Compound, Symmetry, System, Functional, Remark, Calculated E_gap [eV], experiment
ordered CdSe0.5Te0.5, "P3m1, #156", "(11-20) face, 6.8 Å film", HSE06@PBE, -, 2.31, -
α-SnO, P4/nmm, "sheet, 4 layers", PBE+D3(BJ), -, 0.28, "SnO (P4/nmm): optical gap = 4.2 eV (nanostructure, 1 layer, electron energy-loss onset)"
β-molybdenum disilicide, "P6222, #180", -, PBE, -, 0.00, -
SnSiS2Se2, Pm, -, HSE06, -, 0.81, -
ordered Sc0.5Al0.5N, -, "(11-20)-oriented slab, about 8 Å thick ({110} on the underlying cubic axes), with In for the outermost Al", HSE06, -, 1.21, -
rock-salt LiCl, Fm-3m, -, PBE, -, 6.52, "band gap = 9.5 eV (approximate, exciton absorption not clearly separated, optical absorption)"
Hf1 O6 Pb1 Sr1 Ti1, "I-4, #82", -, PBE0, -, 4.59, -
2H-aluminum phosphide, -, -, rSCAN, -, 2.28, "AlP (zincblende, F-43m): band gap = 2.45 eV (298 K, indirect)"
C1 Ge1 Si8 Sn6, "Cm, #8", -, LAK, -, 0.00, -
ordered Ga0.4Al0.6As, "R3m, #160", "(11-20) face, 8.1 Å film", rSCAN, -, 1.39, -
cesium magnesium bromide, "R-3m, #166", -, PBE0@PBE, -, 5.68, -
zinc-blende GaN, F-43m, "(110) surface, 9.5 Å film", PBE0@PBE, -, 3.64, "bulk GaN (zincblende, F-43m): band gap = 3.3 eV (0 K)"
boron nitride, "Fmm2, #42", "two-dimensional structure, 5 layers", HSE06@PBE, -, 5.66, "BN (hexagonal, P63/mmc): band gap = 5.9 eV (monolayer, 298 K, approximate value)"
Cu2CdSnO4, C2/m, "(010) surface, 6.5 Å film", PBEsol, doubtful: the gap is so narrow that the bands may be crossed or inverted, 0.14, -
Ge2 Mo1 Si2 W1, "P1, #1", -, PBE, -, 0.00, -
PbSi5Ge6, Cm, -, r2SCAN, -, 0.20, -